Simulation summary

vanadium disulfide, ultrathin sheet, uniaxial ΔL/L<sub>0</sub> = +0.75% along the in-plane direction orthogonal to a shortest lattice vector by revPBE (remark: without LO-TO splitting) → maximum zone-center phonon frequency (no LO-TO splitting) 414 cm-1
tin ditelluride, ultrathin sheet by rev-vdW-DF2 (remark: without LO-TO splitting) → maximum zone-center phonon frequency (no LO-TO splitting) 159 cm-1
WVMo<sub>2</sub>O<sub>8</sub> (space group Pmmm) by SevenNet-0 (machine-learned potential) (remark: doubtful: it relaxed to a cell whose proportions differ from the given one's by over 8%; without LO-TO splitting) → maximum zone-center phonon frequency (no LO-TO splitting) 751 cm-1
Pb3S2Se (space group Immm), +1.5% uniaxial strain along [100] by PET-MAD-S 1.6 (machine-learned potential) (remark: without LO-TO splitting) → maximum zone-center phonon frequency (no LO-TO splitting) 197 cm-1
GaAl2PAs2 (space group Imm2), on the lattice of InAl2PAs2 by PBE (remark: without LO-TO splitting) → maximum zone-center phonon frequency (no LO-TO splitting) 375 cm-1
molybdenum dinitride (space group P6<sub>3</sub>/mmc) by PBE (remark: without LO-TO splitting) → maximum zone-center phonon frequency (no LO-TO splitting) 1105 cm-1
alpha-quartz SiO2 (space group P3121) by PET-OMat-S+D3(BJ) (machine-learned potential) (remark: without LO-TO splitting) → maximum zone-center phonon frequency (no LO-TO splitting) 1128 cm-1 [lab value: highest zone-centre phonon 1157 cm⁻¹ (1.5 K, infrared reflectivity fit)]
Na<sub>2</sub>LiSbO<sub>4</sub> (space group P-6m2), (0001) biaxial strain, ε = -0.5% by MACE-MPA-0 (machine-learned potential) (remark: without LO-TO splitting) → maximum zone-center phonon frequency (no LO-TO splitting) 793 cm-1
ordered Hg<sub>0.5</sub>Zn<sub>0.5</sub>S (space group P3m1), (10-10) biaxial strain, ε = +1% by Stillinger-Weber (force field) (remark: without LO-TO splitting) → maximum zone-center phonon frequency (no LO-TO splitting) 443 cm-1
monoclinic indium germanate, [010] axis strained uniaxially by -1% by PBEsol (remark: without LO-TO splitting) → maximum zone-center phonon frequency (no LO-TO splitting) 978 cm-1
ordered Mg<sub>0.5</sub>Cd<sub>0.5</sub>S (space group P3m1) by PBE (remark: without LO-TO splitting) → maximum zone-center phonon frequency (no LO-TO splitting) 316 cm-1
BAlAsBi (space group P3m1), with the lattice vectors of BAlAsSb by SevenNet-l3i5 (machine-learned potential) (remark: without LO-TO splitting) → maximum zone-center phonon frequency (no LO-TO splitting) 600 cm-1
HfWN<sub>2</sub> (space group P-6m2) by LDA (remark: without LO-TO splitting) → maximum zone-center phonon frequency (no LO-TO splitting) 598 cm-1
lithium calcium silicate (space group P3<sub>1</sub>21) by rigid-ion Morse (force field) (remark: without LO-TO splitting) → maximum zone-center phonon frequency (no LO-TO splitting) 908 cm-1
Cd2Mg2S3Se (space group P3m1) by MACE-MPA-0 (machine-learned potential) (remark: without LO-TO splitting) → maximum zone-center phonon frequency (no LO-TO splitting) 342 cm-1
NaAg<sub>2</sub> (space group Fd-3m), P = 2.5 GPa by PET-OMat-S (machine-learned potential) (remark: without LO-TO splitting) → maximum zone-center phonon frequency (no LO-TO splitting) 222 cm-1
AgCuCl2 (space group P3m1), +2.4% biaxial strain in the (0001) plane, other dimensions held by PBE (remark: without LO-TO splitting) → maximum zone-center phonon frequency (no LO-TO splitting) 220 cm-1
HgCd<sub>2</sub>SeTe<sub>2</sub> (space group P3m1) by Stillinger-Weber (force field) (remark: without LO-TO splitting) → maximum zone-center phonon frequency (no LO-TO splitting) 238 cm-1
MnFe<sub>3</sub> (space group Pm-3m) by PBEsol (remark: doubtful; without LO-TO splitting) → maximum zone-center phonon frequency (no LO-TO splitting) 206 cm-1
Ag6ZnSn (space group Pmm2) by PET-MAD-S 1.6 (machine-learned potential) (remark: without LO-TO splitting) → maximum zone-center phonon frequency (no LO-TO splitting) 162 cm-1
Cd3CTe (space group Pmmm) by SevenNet-l3i5 (machine-learned potential) (remark: without LO-TO splitting) → maximum zone-center phonon frequency (no LO-TO splitting) 574 cm-1
Sn<sub>3</sub>PbO<sub>4</sub>, ultrathin sheet, uniaxial ΔL/L<sub>0</sub> = +0.8% along the in-plane direction orthogonal to a shortest lattice vector by PBEsol (remark: without LO-TO splitting) → maximum zone-center phonon frequency (no LO-TO splitting) 515 cm-1
LaSe (space group Fm-3m), on the lattice of LaTe by PET-OMat-S (machine-learned potential) (remark: without LO-TO splitting) → maximum zone-center phonon frequency (no LO-TO splitting) 118 cm-1
platinum disulfide (space group P-3m1), [1-100] axis strained uniaxially by +1.6% by r²SCAN+rVV10 (remark: doubtful: it relaxed to a cell whose proportions differ from the given one's by over 8%; without LO-TO splitting) → maximum zone-center phonon frequency (no LO-TO splitting) 341 cm-1 [lab value: PtS2 (P-3m1): highest zone-centre phonon 343 cm⁻¹ (film, Raman)]